Calculated properties

Compound & Space group & Case & Functional & Calculated minimum direct energy gap [eV] & experiment \\
\hline
h-boron nitride & - & - & HSE06@PBE & 4.833 & BN (hexagonal layered, P63/mmc): smallest direct gap 6.36 eV (film, 300 K, photocurrent excitation spectroscopy) \\
GeSb$_2$Te$_4$ (GST124) & - & two-dimensional crystal, same cell size and shape as SnSb$_2$Te$_4$ & HSE06@PBE & 1.169 & - \\
Al$_2$Ga$_4$P$_5$As & Cm, No. 8 & +2% biaxial strain parallel to (001) & PBEsol & 1.143 & - \\
AlInScYO$_6$ & R3, No. 146 & - & LDA & 3.709 & - \\
Sr2TiSnO6 & I4/m & - & r2SCANh & 4.678 & - \\
rock-salt calcium sulfide & Fm$\bar{3}$m, No. 225 & (111) in-plane biaxial strain of +2.4%, no out-of-plane cell relaxation & GW (G₀W₀@PBE) & 5.072 & unstrained CaS (Fm-3m): smallest direct gap 5.3 eV \\
AlBN2 & P3m1 & -3% uniaxial strain along [11-20], other dimensions held & r2SCAN & 5.643 & - \\
AlScN$_2$ & P$\bar{6}$m2, No. 187 & - & GLLB-SC & 3.674 & - \\
HfBa$_2$O$_4$ & I4/mmm, No. 139 & - & PBE & 3.638 & - \\
Ti$_2$ZrHfO$_8$ & C2/m, No. 12 & - & HSEsol & 3.954 & - \\
TiSnPb$_2$O$_6$ & P4/mmm, No. 123 & under 6 GPa & GLLB-SC & 3.366 & - \\
ScCu2InO4 & C2/m & -2% biaxial strain in the (001) plane & PBEsol & 1.459 & - \\
Mg2AsI & R3m, rhombohedral & in the unit cell of Mg2AsBr & HSE06 & 1.757 & - \\
monoclinic HfO2 & P21/c & +3% biaxial strain in the (100) plane & GW (G₀W₀@PBE) & 5.668 & unstrained HfO2 (monoclinic, P21/c): smallest direct gap 5.61 eV (powder, 300 K, diffuse reflectance) \\
beta-HGaO$_2$ & Pmn2$_1$, No. 31 & - & PBE & 2.980 & HGaO2 (α, Pnma): optical gap 5.27 eV (direct allowed transition, sol-gel dip-coated film on quartz, UV-VIS absorption) \\
ZnCdS$_2$ & P$\bar{4}$m2, No. 115 & - & GW (G₀W₀@PBE) & 2.260 & - \\